Computed values

[HSE06] LiO2Cl in Cmcm: calculated minimum direct band gap = 5.099 eV
[v2-sregTM] LaAuSe2 in C2/m: calculated minimum direct band gap = 1.277 eV
[LDA] HfSSe in P3m1: calculated minimum direct band gap = 0.897 eV
[r²SCAN+D3(BJ)] TeSe2 in C2: calculated minimum direct band gap = 0.905 eV
[mTASK] B2Al2PAs3 in Cm: calculated minimum direct band gap = 1.462 eV
[HISS] InGaPSb in P3m1, shear strain of +4.5% between the [0001] and [1-100] directions: calculated minimum direct band gap = 0.913 eV, elastic strain energy = 5.162 meV per atom, shear stress = 1.371 GPa
[HSE06] Al5AsSb4 in Imm2, on the lattice of Ga5AsSb4: calculated minimum direct band gap = 1.552 eV
[vdW-DF2] Ga2BNP2 in Cm: calculated minimum direct band gap = 0.538 eV
[optB88-vdW] Ca6S5 in C2/m: calculated minimum direct band gap = 0.600 eV
[HSE06] HfGeO4 in Cmmm, +3% biaxial strain in the (001) plane: calculated minimum direct band gap = 3.261 eV
[SCAN+rVV10] CuInTe2 in I-42d, uniaxially strained by -3% along [100]: calculated minimum direct band gap = 0.184 eV; vs experiment: unstrained CuInTe2 (chalcopyrite, I-42d): band gap 0.96 eV (300 K)
[mBJ] SnGeSeTe in R3m, (0001) plane strained biaxially by -3% (remark: doubtful: the gap is so narrow that the bands may be crossed or inverted): calculated minimum direct band gap = 0.657 eV
[rev-vdW-DF2] 2H-WS2 in P6_3/mmc, under 3 GPa pressure: calculated minimum direct band gap = 1.850 eV; vs experiment: WS2 (P63/mmc) at ambient pressure: smallest direct gap 2.0 eV (300 K, A exciton transition energy, exciton binding not added)
[RS-DDH] Mg2SSe in R-3m, +0.5% biaxial strain in the (0001) plane: calculated minimum direct band gap = 3.891 eV
[DD-r²SCANH+SOC] GaAlB3N5 in R3m: calculated minimum direct band gap = 5.567 eV
[DD-r²SCANH] CsPdI3 in C2/m: calculated minimum direct band gap = 3.073 eV
[N12-SX] SrCaZnN2 in I4mm: calculated minimum direct band gap = 1.849 eV
[HSE06] zinc-blende BP in F-43m, +1.5% shear strain between [110] and [001]: calculated minimum direct band gap = 4.147 eV, elastic strain energy = 1.619 meV per atom, shear stress = 2.987 GPa; vs experiment: BP (F-43m): smallest direct gap 4.25 eV (film, photo- and electroreflectance)
[r2SCAN] Ge5SSe2Te2 in R3m: calculated minimum direct band gap = 0.702 eV
[r²SCAN+D3(BJ)] LiBaAs in P-6m2: calculated minimum direct band gap = 0.955 eV
[HSE06] Sn2TiS3Se3 in P3m1: calculated minimum direct band gap = 1.129 eV
[AK13] W4SeTe7 in Cm, uniaxially strained by +0.8% along [001]: calculated minimum direct band gap = 0.897 eV
[DD-PBE0] ScGaCO in P6_3mc, in the ScAlCO lattice: calculated minimum direct band gap = 3.199 eV
[r²SCANh] Sc2BAlN4 in P3m1: calculated minimum direct band gap = 3.640 eV
[rev-vdW-DF2] HfTiRuPtSb2 in Cc: calculated minimum direct band gap = 0.941 eV
[r²SCAN0] ZrS2 in R-3m, +3% biaxial strain in the (0001) plane, other dimensions held: calculated minimum direct band gap = 3.259 eV
[r²SCAN+D4] BeHgZnS3 in Imm2, (100) plane strained biaxially by -0.75%: calculated minimum direct band gap = 1.738 eV
[TPSSh] Ca2SnSe2S in Imm2, (001) plane strained biaxially by +1.5%: calculated minimum direct band gap = 1.903 eV
[r2SCAN] Cu2HgGeS2Te2 in C2, (010) plane strained biaxially by +2% (remark: doubtful: the gap is so narrow that the bands may be crossed or inverted): calculated minimum direct band gap = 0.092 eV
[HSE06] InB3N4 in P-43m, under 12 GPa pressure: calculated minimum direct band gap = 4.713 eV
[SOGGA11-X] AgTl3P2Se2 in P-4m2, on the lattice of AgIn3P2Se2 (remark: doubtful: the run may have ended in a false, metastable or unconverged electronic or spin state): calculated minimum direct band gap = 0.750 eV
[PBEsol] YGaOSe2 in P4/nmm, in the YInOSe2 lattice: calculated minimum direct band gap = 0.553 eV